La2Zn3Ge6 (Cmcm): calculated and measured properties

Volume
- calculated, DFT (r2SCAN): 20.35 Å³/atom
- experiment: 20.20 Å³/atom (293 K, diffraction)